First-principles data

According to PET-OMAD-S+D3(BJ) (machine-learned potential), trigonal PbGeP2 (space group P3m1) has a V/N of 25.2 Å3/atom.
According to PET-OMat-S+D3(BJ) (machine-learned potential), rhombohedral Li2NbBiO6 (space group R-3) (biaxially strained by +0.8% in the (0001) plane) has a V/N of 11.5 Å3/atom.
At the PET-MAD-S 1.6 (machine-learned potential) level, a two-dimensional (2D) nanosheet of TaSnS3Se (biaxial in-plane strain ε = +1%) shows a ΔE vs. the undeformed cell of 1.760 meV atom⁻¹ and an average in-plane stress σ_2D (+ tensile, − compressive) of 0.711 N/m.
At the LDA level, cubic Ge (space group Ia-3) shows a V/N of 20.4 Å3/atom. When Ge (Fd-3m) is measured, the volume is 22.63 Å³/atom (diffraction).
At the LDA level, fcc Sn shows an electronic DOS in a window of about ±0.2 eV centered on the Fermi energy of 0.512 states/eV per atom and a ⟨v_F⟩ of 15.53 10⁵ m/s.
According to GLLB-SC, monoclinic ordered Ge0.5Si0.5O2 (space group C2) (biaxially strained by +2.4% in the (001) plane) has an electron effective mass of 0.65 m0.
At the HSE06@PBE level, cubic Na3CaYSe4 (space group P-43m) shows a calculated lowest direct band-gap energy E_dir of 3.531 eV.
At the PET-OMAD-S (machine-learned potential) level, rhombohedral Sn5C3Ge2 (space group R3m) (remark: without LO-TO splitting) shows a highest optical phonon frequency at Γ of 609 cm^-1.
At the LDA level, MnP-type IrSi shows an electronic DOS in a window of about ±0.4 eV centered on the Fermi energy of 0.366 states/eV per atom.
At the CHGNet 0.3.0 (machine-learned potential) level, trigonal K3Cl2Br (space group P-3m1) (biaxially strained by -1% in the (0001) plane) shows a minimum optical phonon frequency ω_min at the Γ point (imaginary modes negative) of 58.16 cm^-1.
According to LAK, Li2HOCl (space group Pnma) has a V/N of 14.5 Å3/atom.
According to r2SCAN, orthorhombic Ag6InSn (space group Pmm2) (biaxially strained by +0.5% in the (100) plane) has a calculated bandgap of 0.00 eV.